DFT results

r²SCAN gives AsCo2Mn (Cmcm) an average volume per atom of 13 Å³/atom. HSE predicts that bromine chloride (BrCl) (Cmcm) has a computed direct band gap of 2.98 eV. r²SCAN gives Ga3V (C2/m) (no spin) an average volume per atom of 15 Å³/atom. HSE predicts that GaNaO6Si2 (C2/c) has a computed direct band gap of 6.56 eV. r²SCAN predicts that GaNiZr4 (I422) has a magnetic moment of 0.0 μB per atom. r²SCAN gives barium cuprate (BaCuO2) (Cmcm) an average volume per atom of 16 Å³/atom. r²SCAN+U gives Cl6CrCs2In (Fm-3m) an E_compound − E_competing phases of 25 meV per atom. GGA-PBE predicts that Cs3Al2S4Br (C2/m) has a magnetic moment of 0.0 μB per atom. r²SCAN+rVV10 predicts that BaMnS2 (P4/nmm) has a largest site-resolved magnetic moment of 4.00 μB, a μ_0M_s of 0.00 T and an energy advantage of parallel spin alignment over the best alternative arrangement of -148 meV per magnetic atom. HSEsol predicts that Cu4MgSe2S (R-3m) has a computed direct band gap of 1.01 eV, a mass density of 6.04 g/cm³ and an E_compound − E_competing phases of 30 meV per atom. r²SCAN+rVV10 predicts that AsSiTi (I4/mmm) has a mass density of 5.31 g/cm³, an E_compound − E_competing phases of 107 meV per atom, an atomization energy per atom of 4.88 eV atom⁻¹ and a DOS at E_F of 0.28 per eV per atom. r²SCAN+rVV10 predicts that Cl6CuFe (P2/c) has a magnetic moment of 0.6 μB per atom. r²SCAN+U gives Ag3FeO9RhSc3 (P3m1) a magnetisation with non-collinear order allowed of 0.00 T and a net magnetisation per magnetic atom with non-collinear spins allowed of 0.00 μB. r²SCAN+rVV10 gives AgFeSe2 (Pna2_1) a stabilization energy of the best altermagnetic state over the best non-altermagnetic state of 85.9 meV per magnetic atom, an avg. altermagnetic splitting ΔE_avg of 0.015 eV and a maximum altermagnetic spin splitting of 0.15 eV. r²SCAN predicts that F4PbPd (I4/mcm) has a r2SCAN-calculated ε_inf of 3.51. GGA-PBE predicts that InLuPt (P-62m) has a mass density of 12.62 g/cm³, an E_compound − E_competing phases of -72 meV per atom, an atomization energy per atom of 4.96 eV atom⁻¹ and a DOS at E_F of 0.72 per eV per atom. r²SCAN gives B6Pt3Ti8 (Cmmm) a mass density of 8.39 g/cm³, an E_compound − E_competing phases of 63 meV per atom, an atomization energy per atom of 6.32 eV atom⁻¹ and a DOS at E_F of 0.49 per eV per atom. the learned potential PET-MAD, at its own relaxed structure and not DFT's predicts that As2Mo3PRu3 (P-62m) has a V_0 (MLIP-relaxed structure) of 14.24 Å³/atom, an E_f (MLIP energies, MLIP-relaxed geometries) of -0.237 eV atom⁻¹ and a machine-learned force field energy above the hull of competing phases at MLFF-optimised geometries of 114 meV per atom. r²SCAN gives V3Be (Pm-3n) a magnetic moment of 0.0 μB per atom. r²SCAN predicts that Al5SiTiV (P4/mmm) has an enthalpy of formation of -0.3 eV atom⁻¹. r²SCAN+U gives FeLi2O4 (Fddd) a largest site-resolved magnetic moment of 1.49 μB, a μ_0M_s of 0.00 T and an energy advantage of parallel spin alignment over the best alternative arrangement of -8 meV per magnetic atom. r²SCAN+rVV10 predicts that F6FeRu (P2_1/c) has a mass density of 4.74 g/cm³, an E_compound − E_competing phases of 3 meV per atom and an atomization energy per atom of 4.37 eV atom⁻¹. r²SCAN gives O6Re2Ti (C2/m) a magnetic moment of 0.0 μB per atom. r²SCAN gives CsF5Pd2 (Imma) a mass density of 5.32 g/cm³, an E_compound − E_competing phases of -11 meV per atom and an atomization energy per atom of 3.54 eV atom⁻¹. r²SCAN predicts that defect pyrochlore potassium tantalum oxide has an enthalpy of formation of -2.9 eV atom⁻¹. As measured, KTaO3 (perovskite, Pm-3m) has a formation enthalpy of -1408 kJ/mol (powder, calorimetry). r²SCAN predicts that InIr2Zr2 (P4/mbm) has an average volume per atom of 19 Å³/atom. r²SCAN+rVV10 predicts that CsAlI4 (Pnma) has a mass density of 3.99 g/cm³, an E_compound − E_competing phases of 22 meV per atom and an atomization energy per atom of 2.88 eV atom⁻¹. r²SCAN predicts that Ta12Mo2Ni5 (F222) has a computed E_gap of 0.0 eV. r²SCAN+rVV10 predicts that La2CuAuGa4 (Amm2) has a shear modulus μ of 45 GPa and an elastic modulus of 115 GPa. GGA-PBE gives Au2MnPd (I4/mmm) a magnetic moment of 1.1 μB per atom. r²SCAN gives AcMgO6RaTa (R-3m) a computed E_gap of 4.4 eV. HSE predicts that SrCd(O2)2 (I41/a) has a computed direct band gap of 3.88 eV and a mass density of 5.40 g/cm³.